## C1 Ge1 Pb1 Te1 in R3m, 2D sheet, layer count 1
DFT (LDA) results
remark: doubtful
work function: 3.4 eV

## Co1 Cu1 (11-20) surface in P-6m2, 4.9-Å-thick slab
DFT (LDA) results
work function: 4.6 eV

## Na4AgAu3Te2Se2 in Fmm2
DFT (r2SCAN) results
volume: 23 Å³/atom

## Cd8Se3Te5 in Pm, In substituting for Cd (site 6 of 8), 12.5% In
DFT (PBEsol) results
computed gap between filled and empty levels: 0.000 eV

## PtS2, neutral S vacancy in a sheet, under +2% of biaxial strain in its plane, 36-atom cell
hybrid DFT (HSE06) results
remark: doubtful
ionization potential: 6.1 eV

## PbSn3O4 in P4mm, sheet, 1 layer
HSE06@PBE results
computed smallest direct gap: 3.713 eV

## α-quartz SiO2 in P3221
HSE06@PBE results
computed band gap: 7.8 eV
observed: band gap 9.0 eV (quartz, approximate)

## Cl6 K2 Mo1 in Fm-3m
revPBE results
magnetic moment: 0.2 μB/atom

## TiTaN2 in P-3m1, neutral N vacancy, 36-atom cell, from the pure elements
MACE-MPA-0 (machine-learned potential) results
formation energy: 3.0 eV

## K1 Rb1 S3 in Cmc21
DFT (PBEsol) results
elastic Debye temperature: 212.2 K

## HfZrO4 in P21/m, (010) surface, 5.4 Å film
DFT (PBEsol) results
electron affinity: 2.8 eV

## Cu2SnS3 in Cc, (010) surface, 17.2 Å film
DFT (PBEsol) results
ionization potential: 5.0 eV
observed: Cu2SnS3 (Cc): ionisation energy 5.18 eV (powder, photoemission yield spectroscopy)